Simulation summary

ScIrAl2 (Fm-3m) by r²SCAN+rVV10 → density 7.93 g/cm^3, decomposition energy ΔE_d (compound minus competing phases) 202 meV per atom, atomization energy per atom 5.58 eV per atom, total density of states (TDOS) at E_F 0.36 per eV per atom
CsNd2CuSe4 (Cmcm), gap: HSE06, wavelength: 589, thickness: 500 by r²SCAN with independent particles and HSE06's gap, where absorption reaches 1 per μm (remark: by direct transitions alone, 1.17 eV above the indirect gap) → photon energy at α = 1 × 10⁴ cm⁻¹ 2.87 eV
zinc-blende InSb (F-43m), Zr on In's site by a hydrogen-like model (on r²SCAN+rVV10's band mass) (remark: a hydrogen-like estimate) → HSE06 depth of the defect's deepest level from the nearer band edge 0.00 eV, E_C − E_D for Zr (HSE06) 0.00 eV
IrF3 (Im-3), (211) face by r²SCAN+rVV10 → surface energy σ 1.1 J/m²
Sc2Hf2ZrGe3 (Cmcm) by r²SCAN → total magnetic moment per atom 0.0 μB/atom
TlGa8Br8Cl7 (P1) by rev-vdW-DF2 → density 3.75 g/cm^3, decomposition energy ΔE_d (compound minus competing phases) 53 meV per atom
Pd4S (P-42_1c), (112) face by the study of adsorption in HSE06 (starting from r²SCAN's structures) → H adsorption energy (HSE06) -0.67 eV
RuIr2Zn9 (P6_3/mmc) by r²SCAN → V/N 14 Å³ per atom
Zn3N2 (C2/m) by r²SCAN → elastic shear modulus 36 GPa, elastic modulus (E) 99 GPa
Zr4Co7Sn4 (P-43m) by r²SCAN → formation enthalpy -0.4 eV per atom
CsThAu2Sb2 (P6_3/mmc) by r²SCAN → elastic shear modulus 22 GPa, elastic modulus (E) 57 GPa
TiS2 (Pnma) by r²SCAN+rVV10 → bulk modulus B 47 GPa [measured: TiS2 (P-3m1): bulk modulus 45.9 GPa]
MnNi (Imma) by r²SCAN → V/N 12 Å³ per atom [measured: MnNi (P4/mmm): volume 11.89 Å³/atom (diffraction)]
CaNiPt4 (P-6m2), (10-10) face by r²SCAN (remark: on the CaPt side of (10−10), O next to Ca, H to Pt) → r2SCAN final-state (FS) energy of H2O split into neighbouring adsorbates -1.74 eV
NiCo4Te4 (P-1) by r²SCAN → bulk modulus B 62 GPa
Ti4Fe6CoAl (P-3m1) by r²SCAN → density 6.36 g/cm^3, decomposition energy ΔE_d (compound minus competing phases) 44 meV per atom, atomization energy per atom 4.85 eV per atom, total density of states (TDOS) at E_F 0.67 per eV per atom